First-principles data

intermetallic AgCu₅Sn₂ in #25, (001) biaxial strain, ε = +1.6%
functional: r²SCAN
volume: 15 Å³/atom

In8 S1 Se3 Te4, 2D form
functional: GGA-PBE
calculated band gap: 1.1 eV

CuAu-ordered CuInSe₂, uniaxially strained by +1% along [001]
functional: PET-OMat-S (machine-learned potential)
energy relative to the unstrained cell: 0.282 meV/atom
uniaxial stress, positive in tension: 0.358 GPa

lanthanum tungsten molybdenum nitride (La₂WMoN₆) in #25, at a pressure of 10 GPa
functional: SCAN
volume: 12 Å³/atom

potassium titanium fluoride (K₃TiF₇) in #127
functional: GGA-PBE
lowest optical phonon at the zone centre (negative if imaginary): -65.36 cm⁻¹
mean electronic relative permittivity: 2.158
long-wavelength refractive index (mean over directions): 1.469
birefringence (extraordinary less ordinary index): 0.017

TiNbCo4Al2 in P-4m2, +1% biaxial strain in the (001) plane
functional: GGA-PBE
lattice constant a: 3.600 Å
lattice constant c: 8.021 Å
density: 6.876 g/cm³
mean distance to the nearest neighbour: 2.546 Å
shortest distance from Co to its first shell of neighbours: 2.546 Å
longest distance from Co to its first shell of neighbours: 2.727 Å

spinel CoRh₂O₄, (001) biaxial strain, ε = -2%
functional: GGA-PBEsol
net moment: 0.0 μB/atom

hafnium zirconium tin oxide (Hf₂ZrSnO₈) in #1, uniaxially strained by +2.4% along [001]
functional: vdW-DF-C09
calculated smallest direct gap: 3.316 eV

Ga5AlAs6 in Cm, +1.5% biaxial strain in the (001) plane, other dimensions held
functional: HSE06@PBE
remark: doubtful: a single step from semilocal orbitals may not be sound here
calculated band gap: 0.7 eV

C1 N2 Ta3 in #44, Imm2 ordered phase, 33% dissimilar pairs
functional: revTPSS
remark: doubtful: it includes the strain energy of another functional's geometry
energy relative to the Imm2 order with 50% unlike pairs: 0.873 meV/atom

InGaO3 in R3c, +3% biaxial strain in the (0001) plane, other dimensions held
functional: GLLB-SC
calculated band gap: 3.1 eV
measured: unstrained InGaO3 (β-Ga2O3 type, C2/m): band gap = 3.3 eV (approximate)

hexagonal La2O3 in P-3m1, at 3 GPa
functional: GGA-PBE
volume: 16 Å³/atom
measured: La2O3 (Ia-3) at ambient pressure: volume = 18.62 Å³/atom (diffraction)

Be2 Cd4 S3 Se3 in #156
functional: GGA-PBEsol
calculated band gap: 1.0 eV

yttrium scandium aluminum nitride (Y₃Sc₂AlN₆) in #8
functional: SCAN
remark: doubtful: it includes the strain energy of another functional's geometry
energy of formation: -1.8 eV/atom

anatase-type SnO₂
functional: GGA-PBE
remark: doubtful: it includes the strain energy of another functional's geometry
energy relative to the P63/mmc structure: -488.1 meV/atom

scandium barium copper oxide (ScBa₂Cu₃O₇) in #47
functional: GGA-PBEsol
volume: 12 Å³/atom

platinum sulfide (PtS) in #131, (001) biaxial strain, ε = +1.5%
functional: GW (G₀W₀@PBE)
calculated band gap: 1.3 eV
measured: unstrained PtS (tetragonal, B17, P42/mmc): optical gap = 0.8 eV (polycrystal)

Hf2WRuN4 in Pmmm
functional: GGA-PBEsol
density of states within about 0.2 eV of the Fermi level: 0.558 states/eV per atom

Cd3 Mg3 S5 Se1 in #156
functional: GGA-PBE
volume: 25 Å³/atom

Sc3InAl2N6 in Cm, +0.75% biaxial strain in the (001) plane
functional: GGA-PBE
mean electron mass: 0.50 m_e

KScCd2F8 in Cm, +1.5% uniaxial strain along [010]
functional: MACE-MPA-0 (machine-learned potential)
energy relative to the unstrained cell: 0.983 meV/atom
uniaxial stress, positive in tension: 1.115 GPa

TiNbGe2Si2 in C2, -0.8% biaxial strain in the (100) plane
functional: GGA-PBE
lattice constant a: 4.929 Å
lattice constant b: 8.468 Å
lattice constant c: 4.987 Å
density: 6.240 g/cm³
mean distance to the nearest neighbour: 2.588 Å
shortest distance from Ge to its first shell of neighbours: 2.595 Å

NiAs-type TiS, uniaxially strained by +3% along [11-20]
functional: SevenNet-0 (machine-learned potential)
remark: without LO-TO splitting
top optical phonon: 379 cm-1

hafnium niobium nitride (HfNb₂N₃) in #12
functional: SevenNet-l3i5 (machine-learned potential)
lowest optical phonon at the zone centre (negative if imaginary): 76.51 cm⁻¹